Simulation summary

Experimentally, Mg3Al2Si3O12 (Ia-3d) has a = 11.454 Å (garnet, synthetic, anhydrous). With HSE06+D3, we obtain for Mg3Al2Si3O12 in Ia-3d a unit-cell edge length a of 11.353 Å.
In the lab, BaIn2O4 (P21/c) shows a band gap of 2.8 eV (monoclinic, powder, diffuse reflectance). With G₀W₀@r²SCAN, we obtain for BaIn2O4 in P2_1/c (structure from r2SCAN relaxation) a calculated minimum direct band gap of 3.09 eV.